Calculated properties

HSE run on Pb3CdSe4 (space group I4/mmm), at a pressure of 4 GPa finished: computed minimum vertical band gap = 0.405 eV
HSE run on Sr3Ca5Ni2S12 (space group R32), -1.6% biaxial strain in the (11-20) plane finished: computed minimum vertical band gap = 0.977 eV
MGGAC run on cubic perovskite AgZnF3 finished: computed minimum vertical band gap = 2.848 eV
evGW@r2SCAN run on AgCd2InSe4 (space group I-42m) finished: computed minimum vertical band gap = 1.018 eV
DSH run on Mg2AgAlTe4 (space group I-42m), -1.5% biaxial strain parallel to (100) finished: computed minimum vertical band gap = 2.974 eV
evGW@r2SCAN run on PN2F5 (space group Immm) finished: computed minimum vertical band gap = 14.34 eV
r2SCAN0 run on Pb2Sn2S3Te (space group Cm) (remark: doubtful) finished: computed minimum vertical band gap = 0.887 eV
r²SCAN run on alpha-UH2O4, +2% biaxial strain parallel to (100) finished: computed minimum vertical band gap = 2.294 eV
HSE run on La2TaNbO8 (space group C2), +0.8% biaxial strain parallel to (100) finished: computed minimum vertical band gap = 5.636 eV
HSE run on m-LaNbO4 (remark: doubtful: the cell's symmetry or starting geometry may have kept it from a lower structure) finished: computed minimum vertical band gap = 5.918 eV, hole effective mass (harmonic mean over directions) = 2.113 m_0 [measured: optical gap = 4.35 eV (from a fit that allows for excitons, at an unstated temperature, by diffuse reflectance, on a powder)]
HSE run on Mg2NiPdO6 (space group R3) finished: computed minimum vertical band gap = 2.953 eV
B1WC run on Ge2Sn2SeTe3 (space group C2/m) (remark: doubtful) finished: computed minimum vertical band gap = 0.524 eV